SmOBr (P4/nmm): theory against experiment

Density
- calculated, GGA-PBE: 5.64 g/cm³
- calculated, GGA-PBEsol: 6.778 g/cm³
- calculated, optB86b-vdW: 6.67 g/cm³
- calculated, r²SCAN: 6.26 g/cm³
- calculated, r2SCAN+rVV10: 6.66 g/cm³
- calculated, rev-vdW-DF2: 6.63 g/cm³
- lab: 6.616 g/cm³

Lattice constant a
- calculated, GGA-PBEsol: 3.897 Å
- calculated, rev-vdW-DF2: 3.961 Å
- lab: 3.95 Å

Volume
- calculated, GGA-PBE: 24.15 Å³/atom
- calculated, r2SCAN+rVV10: 20.46 Å³/atom
- calculated, GGA-PBEsol: 20.11 Å³/atom
- calculated, rev-vdW-DF2: 19.96 Å³/atom
- calculated, optB86b-vdW: 20.44 Å³/atom
- calculated, r2SCAN+D3(BJ): 20.14 Å³/atom
- calculated, GAM: 23.79 Å³/atom
- calculated, r²SCAN: 21.54 Å³/atom
- lab: 20.50 Å³/atom (diffraction)